First-principles data

Within rMGGAC, Ag1 Br3 Na2 [Immm, no. 71] (in the unit cell of Na2AgCl3) is found to have a calculated band gap of 3.5 eV.

ε-indium monoselenide [P-6m2, no. 187] (ε_[0001] = -1%, uniaxial) was studied in M06-HF, where its calculated band gap equals 5.8 eV. Experimentally, unstrained InSe (P-6m2) has a band gap of 1.31 eV (4 K, near-band-edge photoluminescence peak).

Mo1 Ta4 W1 [P4/mmm, no. 123] was studied in HSE06 hybrid DFT, where its calculated band gap equals 0.0 eV.

Within optPBE-vdW, MgHfIrZn [F-43m] is found to have a calculated band gap of 0.0 eV.

MgCdSeS [Pmm2] (-2.25% biaxial strain in the (001) plane) was studied in HSE06 hybrid DFT, where its calculated band gap equals 1.5 eV.

Sc2AlN3 [Immm] (+3.6% uniaxial strain along [010], other dimensions held) was studied in DD-RSH-CAM, where its calculated band gap equals 1.9 eV.

Within HSE06 hybrid DFT, Ga1 Lu1 Na2 S4 [I-4, no. 82] is found to have a calculated band gap of 4.2 eV.

Al1 Ga3 Mg2 O8 [R3m, no. 160] (under biaxial strain of -0.75% in the (0001) plane) was studied in HSE06 hybrid DFT, where its calculated band gap equals 5.1 eV.